First-principles data

Formula; Space group; System; Theory; Remark; Mean atomic volume [Å³ per atom]; expt.
HfTaV2Ge2; P4mm; -; hybrid DFT (HSE06); -; 16; -
Ga2CrTeO8; Cmmm; +1.2% biaxial strain in the (001) plane; DFT (PBEsol); -; 10; -
Mg5S4Te; I-4; -; DFT (PBEsol); -; 24; -
TaP; I41md; +1.6% uniaxial strain along [110]; OFR2; -; 16; -
silicon monoselenide (SiSe); F-43m; -; vdW-DF; -; 32; -
VPtGe; P21/m; -; SevenNet-l3i5 (machine-learned potential); doubtful: it relaxed to a cell whose proportions differ from the given one's by over 8%; 14; -
zinc-blende ZnPo; -; -; PBEsol+SOC; -; 32; volume 31.39 Å³/atom (diffraction)
C6H4ClNO; P21; at 1 GPa; PET-OMat-S+D3(BJ) (machine-learned potential); doubtful: it relaxed to a cell whose proportions differ from the given one's by over 8%; 10; -
CrGa; I-4m2; -; SevenNet-0 (machine-learned potential); -; 15; CrGa (R-3m): volume 13.78 Å³/atom (diffraction)
tetragonal CHN; I4mm; at 1 GPa; HSE06+D3; -; 12; -
Sr4CuAuBi2; P4/mmm; -; DFT (r2SCAN); -; 31; -
HgMg2S3; P3m1; -; hybrid DFT (HSE06); -; 24; -
Ba2RuFeO6; Fm-3m; -1.5% uniaxial strain along [111]; DFT (r2SCAN); -; 13; -
BaMgCu2P2; P-3m1; -3% biaxial strain in the (10-10) plane; SevenNet-0 (machine-learned potential); -; 19; -
LiGaCl4; I-4; at 0.5 GPa; DFT (r2SCAN); doubtful: two programs disagree under PBEsol; 25; -
CuGaF4; P-43m; at 4 GPa; DFT (r2SCAN); doubtful; 14; -
K2BaIrO5; Immm; -; DFT (r2SCAN); -; 16; -
W3TaS2Se4Te2; P3m1; P3m1 order with 8% unlike pairs; rev-vdW-DF2; -; 21; -
Mg8Cu5AuGe2; C2/m; at 2 GPa; DFT (PBEsol); -; 16; -
Ta3CP; Cmcm; -; SevenNet-l3i5 (machine-learned potential); -; 14; -
Sn2Zn3Te2O3; P1; -; hybrid DFT (HSE06); -; 21; -
Sc2Co2Ge3; Cmcm; -; DFT (r2SCAN); -; 16; -
tetragonal ZnV2O4; -; +2% biaxial strain in the (001) plane; DFT (PBEsol); -; 10; unstrained ZnV2O4 (Fd-3m): volume 10.62 Å³/atom (diffraction)
Cd3Zn4SSe6; Cm; +1.5% uniaxial strain along [010]; Stillinger-Weber (force field); -; 25; -